Simulation summary

monoclinic Pd16ScZr (No. 12) was studied in r2SCAN, where its density equals 11.06 g/cm³, its mean distance to the nearest neighbour equals 2.783 Å, its lattice constant a equals 9.251 Å, its lattice constant b equals 8.370 Å, its lattice constant c equals 7.880 Å and its β of the conventional cell equals 115.2 °.

Within PBEsol, a (100) slab of orthorhombic CuO2Sr (5.4-Å-thick slab) is found to have a work function of 2.94 eV.

Within r2SCAN, a (10-11) slab of rhombohedral Ag4In (No. 166) (7.7-Å-thick slab) is found to have a density of states within about 0.2 eV of the Fermi level of 0.323 states/eV per atom.

Within HSE06, selenium replacing sulfur (SeS) (site 1 of 2) in trigonal BaCu2S4Sn (No. 152) (on 1 of 12 sublattice sites) is found to have a calculated widest gap near the Fermi level of 1.618 eV and a calculated gap between filled and empty levels of 1.618 eV. Experiment gives undoped BaCu2S4Sn (P3221) a band gap of 1.88 eV (UV-vis diffuse reflectance).

A (110) slab of tetragonal Hf2In3Mg (No. 123) (4.4-Å-thick slab) was studied in LDA (remark: doubtful: it includes the strain energy of another functional's geometry), where its surface energy equals 1.30 J/m2.

Within PET-OMat-S (machine-learned potential), zinc replacing gallium (ZnGa) (site 3 of 3) in monoclinic Cu6Ga6Y (No. 12) (on 1 of 12 sublattice sites) is found to have a substitution energy of 0.13 eV.

InSnO3 (P-31m) was studied in r2SCAN, where its calculated band gap equals 1.44 eV.

Within PBEsol+D3(BJ), H3GaNF3 (Aem2) is found to have a formation energy of -1.74 eV/atom.

A sheet of TiSnPtSe6 (P312) (4 layers) was studied in HISS+SOC, where its electron affinity equals 5.13 eV.

GaAl4P2Sb2As (C2) was studied in HSE06, where its energy of mixing from GaAl4P2As3 and GaAl4P2Sb3 in the Imm2 structure equals 12.70 meV/atom.

Within HISS, lithium replacing gold (LiAu) in cubic Au4SnSr (No. 216) (on 1 of 16 sublattice sites) is found to have a calculated gap between filled and empty levels of 0.000 eV.

cubic HfNi4Si4Ti3 (No. 215) was studied in PBEsol (remark: doubtful), where its mean electronic relative permittivity equals 21.08 and its long-wavelength refractive index (mean over directions) equals 4.591.